PET-MAD-S 1.6 (machine-learned potential) run on FrLuS2 [R-3m] finished: mean atomic volume = 28.7 Å³/atom
PET-OMat-S (machine-learned potential) run on Nb4Mn4Ni4AlGa3 [P-43m] finished: mean atomic volume = 13.5 Å³/atom
DFT-PBEsol run on hexagonal pentatitanium trisilicide, Co atom occupying a Si lattice site (Co_Si), 1/12 substitution (remark: doubtful) finished: substitution energy E_sub = 2.01 eV
r2SCAN+rVV10 run on Ru4CoIr7 [C2] (remark: doubtful: it includes the strain energy of another functional's geometry) finished: formation enthalpy = 0.01 eV per atom
MACE-MPA-0 (machine-learned potential) run on BaCa3Sb2O [I4mm] finished: bulk modulus = 40 GPa
DFT-PBEsol run on Hg3ZnS4 [Cm], (010) slab, 8.1 Å thin film finished: surface energy per unit area = 0.26 J/m^2
DFT-r2SCAN run on Cs3RbSc4S8 [R3m] finished: enthalpy of mixing ΔH_mix from the R3m end members CsScS2 and RbScS2 = 3.791 meV/atom
DFT-HSE06 run on Rh2Pt [I4/mmm], (100) slab, 4.1 Å thin film finished: mean density of states in a window of roughly ±0.2 eV centred on EF = 0.869 states/eV per atom
DFT-HSE06 run on HfNi3Ge2 [P63/mmc] finished: theoretical energy gap = 0.00 eV
r2SCAN+SOC run on Ba5Ca [Amm2], (010) surface, 8.5 Å film (remark: doubtful: it includes the strain energy of another functional's geometry) finished: surface energy per unit area = 0.35 J/m^2
DFT-PBEsol run on MgCdHf2Bi2 [Cmcm] finished: mean atomic volume = 23.9 Å³/atom
DFT-r2SCAN run on Al2Si2O7 [P21/c], (010) slab, 14.0 Å thin film finished: ionisation energy = 8.21 eV
r2SCAN+SOC run on LaAuZn2Ge [I4mm], (100) slab, 4.2 Å thin film finished: surface energy per unit area = 1.22 J/m^2
r2SCAN+SOC run on Sc2Pd5Au5 [C2/m], neutral Au-site vacancy (V_Au) (next to 2 Au, 8 Pd and 2 Sc), 36-atom simulation cell finished: mean density of states in a window of roughly ±0.4 eV centred on EF = 0.322 states/eV per atom
AM05 run on MnCo2Sn [Fm-3m] finished: mean density of states in a window of roughly ±0.4 eV centred on EF = 0.514 states/eV per atom, spin polarisation of the electronic states near the Fermi level = 33.76 %, largest atomic spin magnetic moment = 3.153 μ_B; vs experimental value: ordered moment 4 μB (L2_1, for Mn)
MS1 run on TlHfS2Cl [P21/m] (remark: doubtful) finished: me* = 0.86 m_0
DFT-HSE06 run on CuCNS [P63mc], Te atom occupying a Cu lattice site (Te_Cu), 1/8 substitution finished: theoretical maximum gap around the Fermi energy = 1.375 eV, theoretical energy separation between the highest filled and lowest empty states = 0.879 eV, net spin magnetization integrated over the cell = 1 μ_B, largest atomic spin magnetic moment = 0.513 μ_B; vs experimental value: undoped CuCNS (P63mc): band gap 3.6 eV
DFT-HSE06 run on Y4BiTe3 [Cmmm] finished: Debye temperature derived from elastic moduli = 227.8 K
AM05 run on LiSrBi [P4/nmm] finished: mean atomic volume = 29.0 Å³/atom
DFT-PBEsol run on In3GaN4 [P-4m2], neutral In vacancy (site 1 of 2), 32-atom cell, from the pure elements finished: formation energy = 6.29 eV
DFT-r2SCAN run on LuAlB2O6 [R-3], Zn atom occupying an Al lattice site (Zn_Al), 1/4 substitution finished: substitution energy E_sub = 6.49 eV
HSE12 run on Ni4ZnAl3 [P4/mmm], (110) surface, 6.1 Å film (remark: doubtful: it includes the strain energy of another functional's geometry) finished: surface energy per unit area = 1.71 J/m^2
DFT-HSE06 run on Sc5Co2Ag [Fmmm] finished: mean density of states in a window of roughly ±0.4 eV centred on EF = 0.728 states/eV per atom
DFT-r2SCAN run on NbWRuCo5 [Pmm2], neutral Nb-site vacancy (V_Nb), 32-atom simulation cell finished: average outward displacement of the defect's nearest neighbors = -0.062 Å, maximum atomic displacement in the host lattice = 0.106 Å